Crystal & Symmetry & System & Functional & Atomic volume [Å^3/atom] & experimental value \\
\hline
La4Se3S2O2 & Amm2 & at 1 GPa & PW91 & 25 & - \\
GeSc2Te4 & Cccm & - & SevenNet-0 (machine-learned potential) & 30 & - \\
orthorhombic silicon diselenide & - & - & PBE+D3(BJ) & 27 & volume = 28.28 Å³/atom (diffraction) \\
Pb2SnGe & P-4m2 & - & PET-OMAD-S (machine-learned potential) & 35 & - \\
M′-type neodymium tantalate & - & - & PET-OMat-S (machine-learned potential) & 14 & NdTaO4 (C2/c): volume = 13.06 Å³/atom (diffraction) \\
strontium magnesium rhenium oxide Sr2MgReO6 & Fm-3m & - & DFT-r2SCAN & 12 & Sr2MgReO6 (I4/mmm): volume = 12.30 Å³/atom (diffraction) \\
copper(II) telluride & P6_3mc & - & DFT-PBEsol & 24 & CuTe (Pmmn): volume = 22.45 Å³/atom (diffraction) \\
211 MAX phase Zr2AlC & - & - & DFT-PBEsol & 17 & - \\
iridium platinum nickel silicide IrPt2NiSi4 & Pm & at 8 GPa & DFT-PBE & 14 & - \\
beta-silicon nitride & - & - & PBE+D2 & 11 & volume = 10.40 Å³/atom (295 K, diffraction) \\
intermetallic Ta2W3 & Fmmm & under uniaxial strain of +2% in the [100] direction & DFT-PBEsol & 16 & - \\
Li2CuTeS3I & Cm & - & PET-OMat-S (machine-learned potential) & 24 & - \\
ordered In0.5Ga0.5N & P3m1 & (0001) in-plane biaxial strain of -1% & DFT-PBE & 14 & - \\
rosiaite-type strontium metaantimonate & - & (0001) in-plane biaxial strain of +3% & CHGNet 0.3.0 (machine-learned potential) & 15 & unstrained SrSb2O6 (P-31m): volume = 14.35 Å³/atom (294 K, diffraction) \\
Ga2Al2PN3 & Amm2 & Ama2 site ordering & MACE-MPA-0 (machine-learned potential) & 13 & - \\
ordered Zr0.5Hf0.5Se2 & P-4m2 & at 0.5 GPa & DFT-PBEsol & 23 & - \\
titania & P3_221 & - & DFT-PBEsol & 20 & TiO2 (P42/mnm): volume = 10.41 Å³/atom (diffraction) \\
potassium bismuth vanadium oxide KBiV2O6 & P4mm & - & PBE+U & 14 & - \\
GeSiS4 & I-4 & - & DFT-PBE & 24 & - \\
ordered Ba0.75Sr0.25 & P6_3/mmc & - & PET-MAD-S 1.6 (machine-learned potential) & 63 & - \\
platinum palladium silicide PtPdSi2 & Pmn2_1 & under uniaxial strain of -1% in the [100] direction & DFT (LDA) & 15 & - \\
PbSbAsO6 & P-31c & (0001) in-plane biaxial strain of -2.4% & MACE-MPA-0 (machine-learned potential) & 14 & - \\
intermetallic Lu2Pd2Cd & P4/mbm & - & DFT-PBEsol & 20 & - \\
intermetallic Au3Cu2Ag3 & P-4m2 & (001) in-plane biaxial strain of +1.5% & EAM (force field) & 16 & - \\